Simulation summary

With rVV10, we obtain for cubic O2U (space group Fm-3m) a local spin moment on U of 1.66 Bohr magnetons. In the lab, it shows an ordered moment of 1.74 μB (fluorite, for U, 5 K).